{"formula": "SrHg", "sg": "Pm-3m, No. 221", "xc": "r2SCAN, from the optical spectrum", "plasma frequency of the conduction electrons [eV]": 5.43}
{"formula": "Co2CuGa2Ge", "sg": "Cmmm", "xc": "r²SCAN", "largest atom-resolved magnetic moment [μB]": 0.89, "μ_0M_s [T]": 0.00, "absolute DOS spin polarization at EF [%]": 0.0, "energy change from FM to the most stable non-FM ordering [meV per magnetic atom]": -1}
{"formula": "δ-AlO(OH)", "sg": "Pmn2₁, No. 31", "xc": "r²SCAN", "mean refractive index change per unit pressure [10⁻³ per GPa]": -0.01, "highest photoelastic stress coefficient [per TPa]": 1.82, "largest longitudinal-mode acousto-optic figure of merit [10⁻¹⁵ s³/kg]": 0.18, "maximum Brillouin figure of merit n⁷p²/(ρv) [10⁻⁹ m² s/kg]": 14.0}
{"formula": "Ba₂Mn₂SbAsF₂", "sg": "P4mm, No. 99", "xc": "LDA", "reflectivity at 58.4 nm (TDDFT) [%]": 5.0, "reflectivity at 30.4 nm (TDDFT) [%]": 0.30, "1/α at 58.4 nm (TDDFT) [nm]": 10.8, "1/α at 30.4 nm (TDDFT) [nm]": 41.7}
{"formula": "ζ-V2O5", "sg": "C2/m", "experiment": "V2O5 (Pmmn): highest zone-centre phonon 992 cm⁻¹ (Raman spectroscopy)", "xc": "r²SCAN", "remark": "without LO-TO splitting", "top zone-centre optical mode [cm⁻¹]": 1128}
{"formula": "Cs₂AlAs₃O₁₂", "sg": "R-3m, No. 166", "xc": "r²SCAN", "magnetic moment per atom [μB per atom]": 0.2}
{"formula": "LiCa4B3N6", "sg": "Im-3m", "xc": "HSE06", "calculated band-gap energy [eV]": 3.4}
{"formula": "Li₂CoO₃", "sg": "C2/m, No. 12", "xc": "harmonic phonons (r2SCAN+U, with PBEsol+U's Born charges)", "r2SCAN+U frequency of the lowest zone-center optical mode (imaginary reported as negative) [cm⁻¹]": 214, "r2SCAN+U wavenumber of the highest optical mode at Γ excluding the non-analytical term [cm⁻¹]": 646, "min ωph(q) over cell-doubling q (r2SCAN+U, < 0 if imaginary) [cm⁻¹]": 99, "largest imaginary phonon frequency (r2SCAN+U, reported as negative, 0 if none) [cm⁻¹]": 0, "upper limit of the r²SCAN+U phonon spectrum [cm⁻¹]": 705, "centroid of the r2SCAN+U phonon DOS [cm⁻¹]": 421}